Within SevenNet-0+D3(BJ) (machine-learned potential), the titanium nickel germanide TiNiGe [F-43m] (in the unit cell of TiNiSn) is found to have a shear modulus (Hill average) of 33.13 GPa, a Young's modulus (Hill average) of 86.95 GPa, an elastic constant C11 of 114.6 GPa, an elastic constant C12 of 58.44 GPa, an elastic constant C44 of 36.99 GPa and a Poisson's ratio (Hill average) of 0.312.

Within PET-OMat-S (machine-learned potential), CoCu [P-6m2] is found to have a shear modulus (Hill average) of 65.43 GPa, a Young's modulus (Hill average) of 174.1 GPa, an elastic constant C11 of 290.5 GPa, an elastic constant C12 of 159.5 GPa, an elastic constant C13 of 88.21 GPa and an elastic constant C33 of 295.2 GPa.

Within PET-OMat-S (machine-learned potential), the tantalum iridium oxide TaIrO4 [Pmmm] is found to have a shear modulus (Hill average) of 80.42 GPa, a Young's modulus (Hill average) of 217.3 GPa, a Poisson's ratio (Hill average) of 0.351, a longitudinal speed of sound in a polycrystal of 5.784 km/s, a transverse speed of sound in a polycrystal of 2.770 km/s and an elastic Debye temperature of 410.3 K.

intermetallic MnCoNi2 [Pmm2] was studied in MEAM (force field), where its shear modulus (Hill average) equals 72.88 GPa and its Young's modulus (Hill average) equals 192.8 GPa.

Within PET-OMat-S (machine-learned potential), intermetallic Co3NiCu3Hg [P-6m2] is found to have a shear modulus (Hill average) of 51.90 GPa, a Young's modulus (Hill average) of 139.5 GPa, an elastic constant C11 of 226.0 GPa, an elastic constant C12 of 117.9 GPa, an elastic constant C13 of 101.4 GPa and an elastic constant C33 of 248.9 GPa.

Within SevenNet-0+D3(BJ) (machine-learned potential), MgZnSi2O6 [R3] is found to have a shear modulus (Hill average) of 94.05 GPa, a Young's modulus (Hill average) of 238.7 GPa, an elastic constant C11 of 388.2 GPa, an elastic constant C12 of 134.0 GPa, an elastic constant C13 of 63.18 GPa and an elastic constant C33 of 288.4 GPa.

FePt2Ni [P-6m2] was studied in SevenNet-l3i5 (machine-learned potential), where its shear modulus (Hill average) equals 62.34 GPa, its Young's modulus (Hill average) equals 174.8 GPa, its elastic constant C11 equals 407.3 GPa, its elastic constant C12 equals 313.0 GPa, its elastic constant C13 equals 217.1 GPa and its elastic constant C33 equals 381.6 GPa.

ordered Ca0.5Sr0.5ZrO3 [Cmmm] was studied in MACE-MPA-0+D3(BJ) (machine-learned potential), where its shear modulus (Hill average) equals 88.57 GPa, its Young's modulus (Hill average) equals 223.0 GPa and its energy relative to the Amm2 structure equals -47.07 meV/atom.

ordered Ga0.5Al0.5P [P3m1] was studied in DFT (PBEsol), where its shear modulus (Hill average) equals 47.68 GPa, its Young's modulus (Hill average) equals 120.7 GPa, its elastic constant C11 equals 155.9 GPa, its elastic constant C12 equals 57.29 GPa and its elastic constant C13 equals 41.41 GPa.

Within SevenNet-0 (machine-learned potential), the hafnium palladium silicide Hf3Pd2Si3 [Cmcm] is found to have a shear modulus (Hill average) of 41.57 GPa, a Young's modulus (Hill average) of 114.7 GPa, a Poisson's ratio (Hill average) of 0.380, a longitudinal speed of sound in a polycrystal of 4.560 km/s, a transverse speed of sound in a polycrystal of 2.008 km/s and an elastic Debye temperature of 263.7 K.

LiBaCl3 [Pm-3m] was studied in SevenNet-0+D3(BJ) (machine-learned potential), where its shear modulus (Hill average) equals 18.77 GPa, its Young's modulus (Hill average) equals 48.59 GPa, its elastic constant C11 equals 68.47 GPa, its elastic constant C12 equals 24.94 GPa, its elastic constant C44 equals 17.00 GPa and its Poisson's ratio (Hill average) equals 0.295.

Within PET-OMat-S (machine-learned potential), fcc Ti is found to have a shear modulus (Hill average) of 34.29 GPa, a Young's modulus (Hill average) of 90.74 GPa, an elastic constant C11 of 116.0 GPa, an elastic constant C12 of 70.13 GPa and an elastic constant C44 of 44.88 GPa. In the lab, Ti (P63/mmc) shows a shear modulus of 45 GPa (298 K, annealed) and a Young's modulus of 116 GPa (ultrasonic pulse-echo).

Within EAM (force field), intermetallic TiTa3Co8 [P3m1] is found to have a shear modulus (Hill average) of 62.68 GPa, a Young's modulus (Hill average) of 168.9 GPa, an elastic constant C11 of 280.9 GPa, an elastic constant C12 of 139.5 GPa, an elastic constant C13 of 132.4 GPa and an elastic constant C33 of 289.6 GPa.

Within PET-OMat-S (machine-learned potential), IrPt5GeSi5 [Pm] is found to have a shear modulus (Hill average) of 60.05 GPa and a Young's modulus (Hill average) of 161.7 GPa.

Within GFN1-xTB (tight binding), zinc blende Si0.5Ge0.5 [F-43m] is found to have a shear modulus (Hill average) of 39.32 GPa, a Young's modulus (Hill average) of 100.7 GPa, an energy relative to the R3 structure of -131.7 meV/atom, a Poisson's ratio (Hill average) of 0.280 and a Vickers hardness (empirical estimate) of 5.937 GPa.

ZnSiN2 [R-3m] (in the unit cell of ZnGeN2) was studied in DFT (PBEsol), where its shear modulus (Hill average) equals 71.34 GPa, its Young's modulus (Hill average) equals 185.6 GPa, its elastic constant C11 equals 348.3 GPa, its elastic constant C12 equals 85.27 GPa and its elastic constant C13 equals 43.07 GPa.

hexagonal YGaO3 [P63cm] was studied in SevenNet-l3i5 (machine-learned potential), where its shear modulus (Hill average) equals 69.15 GPa, its Young's modulus (Hill average) equals 180.7 GPa, its elastic constant C11 equals 211.0 GPa, its elastic constant C12 equals 100.0 GPa, its elastic constant C13 equals 132.4 GPa and its elastic constant C33 equals 277.2 GPa.

Within SevenNet-0+D3(BJ) (machine-learned potential), ZnGeN2 [R3m] is found to have a shear modulus (Hill average) of 66.17 GPa, a Young's modulus (Hill average) of 174.8 GPa, an elastic constant C11 of 265.9 GPa, an elastic constant C12 of 120.1 GPa, an elastic constant C13 of 95.17 GPa and an elastic constant C33 of 310.6 GPa.

Within SevenNet-l3i5+D3(BJ) (machine-learned potential), the zirconium selenide ZrSe2 [P-3m1] is found to have a shear modulus (Hill average) of 20.62 GPa, a Young's modulus (Hill average) of 52.27 GPa, an elastic constant C11 of 95.45 GPa, an elastic constant C12 of 29.23 GPa, an elastic constant C13 of 16.99 GPa and an elastic constant C33 of 45.93 GPa.

Within DFT (PBE), InScO3 [R32] is found to have a shear modulus (Hill average) of 67.11 GPa, a Young's modulus (Hill average) of 177.1 GPa, an elastic constant C11 of 274.1 GPa, an elastic constant C12 of 139.3 GPa and an elastic constant C13 of 108.2 GPa.

Within MACE-MPA-0+D3(BJ) (machine-learned potential), Ba3Zr2SnO9 [P4/mmm] is found to have a shear modulus (Hill average) of 86.79 GPa, a Young's modulus (Hill average) of 217.9 GPa, a Poisson's ratio (Hill average) of 0.255, a longitudinal speed of sound in a polycrystal of 6.448 km/s, a transverse speed of sound in a polycrystal of 3.695 km/s and an elastic Debye temperature of 496.4 K.

Al2NP [P-4m2] (in the unit cell of Ga2NP) was studied in PET-MAD-S 1.6 (machine-learned potential), where its shear modulus (Hill average) equals 69.30 GPa, its Young's modulus (Hill average) equals 172.7 GPa, its elastic constant C11 equals 215.2 GPa, its elastic constant C12 equals 45.26 GPa, its elastic constant C13 equals 87.66 GPa and its elastic constant C33 equals 149.9 GPa.

Within MACE-MPA-0 (machine-learned potential), the scandium gallium aluminum nitride ScGaAlN3 [Imm2] is found to have a shear modulus (Hill average) of 106.5 GPa, a Young's modulus (Hill average) of 273.9 GPa, a Poisson's ratio (Hill average) of 0.286, a longitudinal speed of sound in a polycrystal of 8.356 km/s, a transverse speed of sound in a polycrystal of 4.574 km/s and an elastic Debye temperature of 705.0 K.

the cadmium bismuth oxide CdBi2O6 [P42/mnm] was studied in MACE-MPA-0 (machine-learned potential), where its shear modulus (Hill average) equals 44.60 GPa, its Young's modulus (Hill average) equals 117.4 GPa, its elastic constant C11 equals 129.1 GPa, its elastic constant C12 equals 85.32 GPa, its elastic constant C13 equals 83.55 GPa and its elastic constant C33 equals 219.2 GPa.